Calculated properties

Compound & Space group & System & measured & Functional & Remark & Result \\
\hline
Mg$_3$Hf$_3$Zr & P6$_3$/m & neutral antisite Zr on the Mg sublattice (ZrMg), relative to the pure elements, supercell of 28 atoms & - & SCAN+rVV10 & doubtful: it includes the strain energy of another functional's geometry & defect formation energy -0.17 eV \\
PbZrO3 & Imma & Au substituting for Pb, 1 in 8 & - & BEEF-vdW & doubtful: the moment doesn't fit the electron count, so bands are partly filled on this k-mesh & calculated widest gap near the Fermi level 2.383 eV; calculated gap between filled and empty levels 0.000 eV \\
ilmenite-type ZnSiO3 & R-3 & Pt substituting for Zn, 25% Pt & - & r2SCAN+rVV10 & - & net spin moment of the cell 2 μB; largest spin moment on one atom 1.273 μB \\
Ca2RuZn3 & R-3m & neutral Ca-on-Ru antisite, 24-atom cell & - & HISS & - & density of states within about 0.4 eV of the Fermi level 0.413 states/eV per atom \\
LiIrPb$_2$O$_6$ & R3 & - & - & HSE12s & - & density of states within about 0.4 eV of the Fermi level 0.298 states/eV per atom \\
TiNbV & P4/nmm & - & - & DFT (LDA) & - & density of states within about 0.2 eV of the Fermi level 1.527 states/eV per atom \\
Ti$_2$Sn & P6$_3$/mmc & - & volume 17.81 Å³/atom (diffraction) & PET-OMAD-S (machine-learned potential) & - & volume 17.7 Å³ per atom \\
Gd3Pd3CdSn2 & Amm2 & - & - & PET-OMat-S (machine-learned potential) & - & bulk modulus 82 GPa \\
Ta$_3$Mo$_8$(100) & C2/m & 11.3 Å thin film & - & DFT-PBEsol & - & surface energy 3.76 J/m² \\
RbAuS$_2$(100) & Cmcm & 8.5 Å thin film & - & hybrid DFT (HSE06) & - & calculated smallest direct gap 1.874 eV \\
NbCo$_2$Cu(110) & Fm-3m & 6.1 Å thin film & - & hybrid DFT (HSE06) & - & work function 4.52 eV \\
Ca$_2$Ni$_3$GaGe$_4$ & P-4m2 & neutral vacancy on the Ni sublattice (VNi) (4-fold site), supercell size: 30 atoms & - & hybrid DFT (HSE06) & - & density of states within about 0.4 eV of the Fermi level 0.323 states/eV per atom \\
Mo$_2$SSe$_2$Te & Cm & nanosheet, layer count 2 & - & rVV10 & doubtful & electron affinity 4.36 eV \\
Zr$_2$Pd$_2$Ag$_2$InAl & P-4m2 & neutral antisite In on the Pd sublattice (InPd), relative to the pure elements, supercell of 32 atoms & - & SCAN+rVV10 & doubtful: it includes the strain energy of another functional's geometry & defect formation energy 1.45 eV \\
Co$_2$In$_3$ & P-3m1 & Fe on the Co site (FeCo), site fraction 1/12 & - & MACE-MPA-0 (machine-learned potential) & - & substitution energy 0.34 eV \\
Al$_2$NP & Pmc2$_1$ & - & - & DFT-PBEsol & - & hole mass (harmonic mean over directions) 0.440 m_e; shear modulus (Hill average) 63.66 GPa; Young's modulus (Hill average) 163.7 GPa; Poisson's ratio (Hill average) 0.286; Vickers hardness (empirical estimate) 9.612 GPa \\